Simulation summary

Formula	Space group	Method	V/N [Å³/atom]	expt.
ZnTe	F-43m	WC	28.8	volume 28.08 Å³/atom (diffraction)
NbCr2As12	C2/c	DFT (PBE)	19.1	-